Simulation summary

With PW91, we obtain for trigonal Sc₃YIn₂Ga₃N₉ (P31m, no. 157) a theoretical band gap of 1.88 eV. With RPBE, we obtain for tetragonal ordered Zr₀.₄Ti₀.₆N (I4/mmm, no. 139) a theoretical band gap of 0.00 eV. Calculations on tetragonal Pb₂HfSnO₆ (P4/mmm, no. 123) (at a pressure of 10 GPa) with HSE06 yield a theoretical band gap of 3.64 eV. Calculations on a 2D sheet of Cd₂PI (cell parameters taken from Cd₂AsI) with PBE yield a theoretical band gap of 0.58 eV. With HSE06@PBE, we obtain for cubic ordered CdS₀.₇₅Se₀.₂₅ (P-43m, no. 215) a theoretical band gap of 1.69 eV. With PBE, we obtain for monoclinic K₂Na₃Ag₃Se₄ (Cm, no. 8) a theoretical band gap of 0.95 eV. With r2SCAN, we obtain for Ti2W5 (Fmmm) (-1% uniaxial strain along [100]) a theoretical band gap of 0.00 eV. With GW (G0W0 from PBEsol), we obtain for 2H-aluminum monophosphide a theoretical band gap of 2.72 eV. In experiments on AlP (F-43m), the band gap is 2.5 eV (4 K, excitonic edge of the indirect gap). With HSE06, we obtain for orthorhombic W₂MoSi₆ (C222, no. 21) (uniaxial strain ε = +1.5% along [100]) a theoretical band gap of 0.35 eV. With PBEsol, we obtain for pyrochlore cadmium niobate a theoretical band gap of 1.96 eV. With PBE0@PBE, we obtain for cubic Rb₂AgSbCl₆ ((111) plane strained biaxially by +2.4%) a theoretical band gap of 2.89 eV. With HSE06@PBE, we obtain for rhombohedral Cs₄HfSnI₁₂ (R-3m, no. 166) a theoretical band gap of 1.34 eV. With r2SCAN, we obtain for tetragonal ordered InP₀.₅As₀.₅ (P-4m2, no. 115) a theoretical band gap of 0.75 eV. Calculations on rhombohedral CdPtCl₆ (R-3m, no. 166) with HSE06@PBE yield a theoretical band gap of 3.06 eV. With AM05, we obtain for BaPdO2 (Imma) (on the lattice of PbPdO2) (remark: doubtful: the gap is so narrow that the bands may be crossed or inverted) a theoretical band gap of 0.11 eV. With revTPSS, we obtain for tetragonal SrNbO₂Se (P4/mmm, no. 123) a theoretical band gap of 0.00 eV.